Computed values

We ran PBE+D3 on a two-dimensional crystal of monoclinic indium monoselenide (2-layer stack) and found that its conduction band minimum below the vacuum level is 3.90 eV. As measured, InSe (layered, R3m) has an electron affinity of 4.45 eV (few layers).
We ran HSEsol on aluminium niobate(010) surface [Pnc2] (4.6 Å thick layer) and found that its conduction band minimum below the vacuum level is 4.47 eV.
We ran r2SCAN+rVV10 on the (100) surface of beta-Ga2O3 [C2/m] (17.9 Å film) and found that its conduction band minimum below the vacuum level is 4.53 eV. Experimentally, the (100) surface of Ga2O3 (C2/m) has an electron affinity of 4 eV (single crystal, (100) face, photoemission spectroscopy).
We ran DFT-PBE on the (100) face of indium gallium phosphide InGa2P3 [Imm2] (7.9 Å thick layer) and found that its conduction band minimum below the vacuum level is 4.03 eV.
When a sheet of BiSb3Te6 [Cm] (1 layer) is calculated with PBE+D3(BJ), the conduction band minimum below the vacuum level is 4.20 eV.
When a two-dimensional crystal of ThTe2I2 [C2/m] (1-layer) is calculated with DFT-HSE06, the conduction band minimum below the vacuum level is 3.76 eV.
When a (11-20) surface slab of Y2CSe (≈7-Å-thick layer, indices in the ordered crystal's lattice basis) is calculated with DFT-PBEsol, the conduction band minimum below the vacuum level is 2.63 eV.
We ran DFT-PBEsol on ilmenite cadmium metastannate(0001) surface (15.0 Å thick layer) and found that its conduction band minimum below the vacuum level is 4.94 eV.
When a two-dimensional crystal of AsSbSTe2 [R3m] (3-layer stack) is calculated with PBE+D3(BJ) (remark: doubtful), the conduction band minimum below the vacuum level is 4.07 eV.
We ran DFT-PBEsol on trirutile magnesium tantalate(100) surface (4.7 Å thick layer) and found that its conduction band minimum below the vacuum level is 4.65 eV.
When a two-dimensional crystal of ZrTiN2Cl2 [P2/m] (1-layer) is calculated with HSEsol, the conduction band minimum below the vacuum level is 5.29 eV.
When the (100) surface of ZrO2 [P42/nmc] (5.4 Å film) is calculated with DFT-PBE, the conduction band minimum below the vacuum level is 2.21 eV. In the lab, ZrO2 (phase not stated) shows an electron affinity of 2.4 eV.
When the (11-20) surface of CdSnTe3 [R3m] (8.7 Å film) is calculated with DFT (LDA), the conduction band minimum below the vacuum level is 4.32 eV.
We ran DFT (LDA) on antifluorite magnesium stannide(110) surface (9.5 Å thick layer) and found that its conduction band minimum below the vacuum level is 3.64 eV.
We ran HSE06@PBE on GeSnSTe(11-20) surface [R3m] (4.2 Å thick layer) and found that its conduction band minimum below the vacuum level is 3.57 eV.
When the (010) face of lithium carbide LiC [Immm] (12.1 Å thick layer) is calculated with PBE+D3(BJ), the conduction band minimum below the vacuum level is 3.50 eV.
When a two-dimensional crystal of 4H-tin(IV) selenide [P6_3mc] (3-layer stack) is calculated with DFT-HSE06 (remark: doubtful), the conduction band minimum below the vacuum level is 5.27 eV. When SnSe2 (P-3m1) is measured, the electron affinity is 5.18 eV (n-type).
We ran HSE06@PBE on the (11-20) face of rosiaite (lead metaantimonate) (5.4 Å thick layer) and found that its conduction band minimum below the vacuum level is 4.11 eV.
When scandium(III) oxide(0001) surface [P-3m1] (5.5 Å thick layer) is calculated with DFT-PBEsol, the conduction band minimum below the vacuum level is 3.15 eV.
We ran DFT-PBE on a two-dimensional crystal of gallium(II) selenide and found that its conduction band minimum below the vacuum level is 3.61 eV.
When ZrTiN2O(010) surface [Cc] (8.1 Å thick layer) is calculated with DFT-PBEsol, the conduction band minimum below the vacuum level is 4.17 eV.
When a two-dimensional crystal of Ga4TeSeS2 [Cm] (2-layer stack) is calculated with PBEsol+D3(BJ) (remark: doubtful), the conduction band minimum below the vacuum level is 4.50 eV.
We ran HSE06@PBE on a sheet of InGaSSe [R3m] (2 layers) (remark: doubtful) and found that its conduction band minimum below the vacuum level is 4.70 eV.
When GaAlNAs(11-20) surface [P3m1] (5.3 Å thick layer) is calculated with DFT (LDA), the conduction band minimum below the vacuum level is 4.31 eV.